Simulation summary

Al7N3Sb4 in R3, in the Ga7N3Sb4 lattice by DFT-HSE06 => computed band gap 1.24 eV
PtS3Se3Sn2 in P3m1, -1.2% axial strain in the [0001] direction by HISS => computed band gap 1.06 eV
Au4Ti in I4/m, -1.5% axial strain in the [100] direction by DFT-HSE06 => computed band gap 0.00 eV
wurtzite cadmium oxide by PBE0 => computed band gap 1.76 eV; vs observed: CdO (Fm-3m): band gap 0.8 eV
MgCd2Zn2O5 in R3m by HISS => computed band gap 2.62 eV
zinc blende cadmium telluride, +3.38% [001]/[110] shear strain by r2SCANh => computed band gap 1.55 eV; vs observed: unstrained CdTe (F-43m): band gap 1.44 eV (298 K)
Ba2LaO6Ru in R-3 by mBJ (remark: not the ground state) => computed band gap 1.61 eV
CN3Nb3Ta in P4mm by vdW-DF3-opt2 => computed band gap 0.00 eV
Ti2W3 in R-3m, (0001) plane strained biaxially by +1% by r2SCAN+rVV10 => computed band gap 0.00 eV
Ba3In2As3P in C2 by HISS => computed band gap 1.78 eV
GeSrTe2 in R-3m, in the CaGeTe2 lattice by SCAN0 => computed band gap 2.85 eV
Br6Cs2HgSn in R-3, (0001) plane strained biaxially by +2.4% by optB88-vdW => computed band gap 0.34 eV
AlAsCdSe in R3m, (0001) plane strained biaxially by -2% by MN12-L => computed band gap 1.61 eV
AlCuHf2 in Pmmm by BEEF-vdW => computed band gap 0.00 eV
AgAsMgO4 in Cmcm by vdW-DF-cx => computed band gap 0.93 eV
Hg3Se4Zn in I-42m, in the CdHg3Se4 lattice by r2SCANh+SOC (remark: doubtful: the k-mesh, or the interpolation on it, may be too coarse) => computed band gap 0.21 eV